Pb3Sn2Si3 (No. 8) was studied in r2SCAN, where its cell volume per atom equals 31.0 Å^3/atom.
Within LAK, pyrite-type PtBi2 (Pa-3) is found to have an electronic density of states near the Fermi level (within about 0.4 eV) of 0.372 states/eV per atom and an energy per atom referenced to the P31m structure of -21.54 meV/atom.
Ba3SrNb2O9 (P63/mmc) was studied in PBE, where its lattice parameter along the a axis equals 6.068 angstrom, its unit-cell parameter c equals 16.01 angstrom, its crystal density equals 5.396 g/cc, its mean distance to the closest neighbouring atom equals 2.172 angstrom, its smallest first-neighbour distance of barium equals 2.755 angstrom and its longest Ba–neighbour distance in the first coordination sphere equals 3.060 angstrom. Experimentally, it has a = 6.064, c = 15.38 Å (diffraction).
Within PBE, TiNbSi4 (No. 12) (under biaxial strain of -0.75% in the (001) plane) is found to have an electronic density of states near the Fermi level (within about 0.4 eV) of 0.397 states/eV per atom.
NbW6 (C2/m) (+2% biaxial strain in the (001) plane) was studied in GFN1-xTB (tight binding), where its strain energy per atom equals 23.80 meV/atom and its avg. in-plane stress (+ = tension) equals 10.67 GPa.
CdRbF3 (No. 221) (under biaxial strain of -1.5% in the (110) plane) was studied in WC, where its strain energy per atom equals 2.445 meV/atom and its avg. in-plane stress (+ = tension) equals -1.616 GPa.
Co3PtGeS2 (No. 166) was studied in LDA (VWN), where its net spin moment equals 0.27 Bohr magnetons per atom.
Within PBE, ZrGeO4 (No. 18) is found to have a heat of formation of -2.43 eV atom⁻¹.
Within r2SCAN, Co2HfSi2 (No. 139) is found to have an electronic density of states near the Fermi level (within about 0.2 eV) of 0.444 states/eV per atom.
AlZn (No. 166) was studied in PET-MAD-S 1.6 (machine-learned potential), where its cell volume per atom equals 15.2 Å^3/atom.
Al4PSb3 (P-4m2) was studied in HSE06@PBE, where its calculated energy band gap equals 1.40 eV.
AgLiO (No. 160) was studied in r2SCAN, where its electronic density of states near the Fermi level (within about 0.4 eV) equals 0.435 states/eV per atom.
Sc2O3 (No. 148) was studied in PBE (remark: doubtful: it includes the strain energy of another functional's geometry), where its energy per atom referenced to the R-3c structure equals 46.44 meV/atom.
ordered Mg0.5Zn0.5Se0.75Te0.25 (No. 6) was studied in PET-OMAD-S (machine-learned potential), where its GH equals 17.36 GPa and its aggregate Young's modulus Y (VRH) equals 46.56 GPa.
ordered MoSe0.5Te1.5 (No. 156) (under biaxial strain of -0.75% in the (0001) plane) was studied in HSE06@PBE, where its calculated min. direct gap equals 1.522 eV.
Within revPBE+D3(BJ), α-Si3N4 is found to have a calculated energy band gap of 4.80 eV. When it is measured, the optical gap is 5.6 eV (powder, diffuse reflectance edge).
Within PBE, CrTiC2 (No. 166) (under biaxial strain of -0.8% in the (0001) plane) is found to have an electronic density of states near the Fermi level (within about 0.2 eV) of 0.462 states/eV per atom and a mean Fermi speed of 2.916 10⁵ m/s.
Within PBE+D3(BJ), ordered AlTe0.25Se0.5S0.25 (No. 156) (under biaxial strain of -0.75% in the (0001) plane) is found to have a min. optical phonon freq. at Γ (imag. as negative) of 22.13 1/cm, an orientationally averaged electronic relative permittivity εr,∞ of 7.208 and a mean long-wavelength refractive index of 2.685.
Within PBE, AlTa (No. 123) (+1% [001] uniaxial strain) is found to have a cell volume per atom of 16.8 Å^3/atom.
Within LDA, MgAgAs-type NiLuSb (under biaxial strain of +3.6% in the (111) plane) is found to have a strain energy per atom of 30.36 meV/atom and an avg. in-plane stress (+ = tension) of 7.132 GPa.
Within PBE, B2 RuZr (biaxially strained by +2.4% in the (001) plane, cell otherwise fixed) (remark: without LO-TO splitting) is found to have a highest phonon wavenumber at q = 0 (without LO–TO splitting) of 165 1/cm.
Within LDA, WHf2 (No. 65) is found to have a heat of formation of 0.12 eV atom⁻¹.
Within PBEsol, Ni3Cu4 (C2/m) is found to have a smallest first-neighbour distance of nickel of 2.440 angstrom and a longest Ni–neighbour distance in the first coordination sphere of 2.509 angstrom.
Within PBEsol+U, Ruddlesden–Popper Sr3Ti2O7 (I4/mmm) is found to have a calculated min. direct gap of 2.707 eV.